EV93 gives C1 Cu1 N1 Se1 [R3m] (remark: doubtful) an effective mass of electrons of 1.24 m₀.
PBEsol gives InGa2AlSb4 [Amm2] a mean atomic volume of 30 A^3/atom.
HSE06 predicts that AuCuCoSn [P3m1] (at 15 GPa) has a calculated electronic band gap of 0.0 eV.
SevenNet-l3i5+D3(BJ) (machine-learned potential) predicts that Sn3S2Se4 [P3m1] has a bulk elastic modulus of 30 GPa.
r2SCAN+SOC predicts that Ag2 Br3 Cl2 Cs3 [I4/mmm] (+1% [110] uniaxial strain) has a mean atomic volume of 38 A^3/atom.
r2SCAN gives Br4 Cs2 I2 Te1 [I4/mmm] a cell length a of 8.105 Å, a unit-cell edge length c of 11.22 Å, a density of 4.356 g/cc, a mean NN distance of 3.062 Å and an average distance from Cs to its 12 nearest neighbors of 4.027 Å.
PET-OMat-S (machine-learned potential) gives Al8 Sc3 Y1 [P3m1] an enthalpy of formation of -0.5 eV/atom.
PBEsol gives Ag1 Au1 Pt1 Y1 [I-4m2] (+0.5% [001] uniaxial strain) (remark: without LO-TO splitting) a highest phonon wavenumber at q = 0 (without LO–TO splitting) of 194 1/cm.
PBEsol+DMFT predicts that Fe2 I1 Li1 O6 [R3] has a max. long-lived d moment (PM state) of 4.703 μB and a largest instantaneous d-shell magnetic moment of 4.730 μB.
HSE06 predicts that Cu4 Ir1 Rh1 [P4/mmm] has a calculated electronic band gap of 0.0 eV.
PBE0 predicts that Ir1 P1 S1 [P2_13] has a calculated minimum vertical band gap of 4.206 eV.
HSE06 gives In2 S1 Te1 [Pmn2_1] (+2% strain along the [001] axis, no transverse cell relaxation) a calculated electronic band gap of 1.7 eV.
r2SCAN gives Ta2GeSi3 [Cm] a mean bond length between the Ta site and its 10 nearest neighbours of 2.713 Å.
r2SCAN predicts that Be1 C1 N2 [I-4m2] (+2% [001] uniaxial strain) (remark: without LO-TO splitting) has a highest phonon wavenumber at q = 0 (without LO–TO splitting) of 2160 1/cm.
PET-MAD-S 1.6+D3(BJ) (machine-learned potential) gives Br6 Mo1 [P-31m] (at p = 1.5 GPa) a mean atomic volume of 27 A^3/atom.
r2SCAN predicts that BaSrTe2 [R-3m] has an enthalpy of formation of -2.1 eV/atom.
HSE06 predicts that Al1 B1 Ga2 N3 Sb1 [Pm] has a mean atomic volume of 13 A^3/atom.
r2SCAN gives F6 In2 Th1 [P-62m] a mean atomic volume of 17 A^3/atom.
rigid-ion Morse (force field) gives O8 Sn3 Zr1 [Cm] a mean atomic volume of 14 A^3/atom.
AM05 predicts that TaRuSi [Cmcm] (remark: doubtful: it includes the strain energy of another functional's geometry) has an enthalpy of formation of -0.6 eV/atom.
LDA gives anatase hafnium(IV) oxide a calculated minimum vertical band gap of 4.607 eV. In experiments on HfO2 (phase not stated), the smallest direct gap is 5.9 eV.
r2SCAN predicts that scandium monotelluride [P-6m2] has a density of states N(E) averaged over approximately EF ± 0.2 eV of 1.337 states/eV per atom, a Fermi-surface average of vF of 2.584 10⁵ m/s, a Voigt–Reuss–Hill shear modulus of 44.92 GPa, a modulus of elasticity (Hill average) of 110.3 GPa, an elastic stiffness coefficient c11 of 106.1 GPa and an elastic stiffness coefficient c12 of 37.27 GPa.
PBEsol predicts that Ge3 S2 Se3 Sn2 [R3m] (remark: doubtful: it relaxed to a cell whose proportions differ from the given one's by over 8%) has an elastic stiffness coefficient c11 of 104.9 GPa, an elastic stiffness coefficient c12 of 24.29 GPa, an elastic stiffness coefficient c13 of 32.94 GPa, an elastic stiffness coefficient c33 of 56.73 GPa and an elastic stiffness coefficient c44 of -27.45 GPa.
optB88-vdW gives alpha-diantimony tritelluride a mean atomic volume of 34 A^3/atom. When it is measured, the volume is 31.24 Å³/atom (diffraction).
LDA gives copper(I) dicyanamide [Cmcm] (remark: doubtful: it relaxed to a cell whose proportions differ from the given one's by over 8%) a mean atomic volume of 12 A^3/atom.
r2SCAN gives strontium pyrotantalate [Cmcm] (at p = 10 GPa) a cell length a of 3.917 Å, a unit-cell edge length b of 26.20 Å, a unit-cell edge length c of 5.591 Å, a density of 7.514 g/cc, a mean NN distance of 2.010 Å and a shortest O nearest-neighbour distance of 1.833 Å. Experiment gives Sr2Ta2O7 (Cmcm) a = 3.938, b = 27.199, c = 5.693 Å (on the paper's own axes).
BEEF-vdW predicts that Ga2SeTe2 [Cm] has a mean atomic volume of 32 A^3/atom.
PBEsol gives Al1 As5 In4 [I-4m2] (remark: without LO-TO splitting) a highest phonon wavenumber at q = 0 (without LO–TO splitting) of 338 1/cm.
PBEsol+D3(BJ) gives zincblende magnesium selenide (+1.2% (111) biaxial strain) a mean atomic volume of 26 A^3/atom.
r2SCAN gives Ga2 S2 Te1 [I4_1md] a mean atomic volume of 26 A^3/atom.
r2SCAN gives Fe3 V1 [Pm-3m] (-0.5% [111] uniaxial strain) (remark: doubtful) a density of states N(E) averaged over approximately EF ± 0.2 eV of 0.846 states/eV per atom, a Fermi-surface average of vF of 2.319 10⁵ m/s, a spin polarisation near the Fermi level of -92.87 %, a largest single-site spin moment (m_max) of 2.433 μB, an E(ε) − E(0) of -1.652 meV atom⁻¹ and a σ (uniaxial, tension positive) of 5.783 GPa.
HISS gives Mg4 Se3 Te1 [Pm-3m] (+1% (111) biaxial strain) a calculated electronic band gap of 2.3 eV.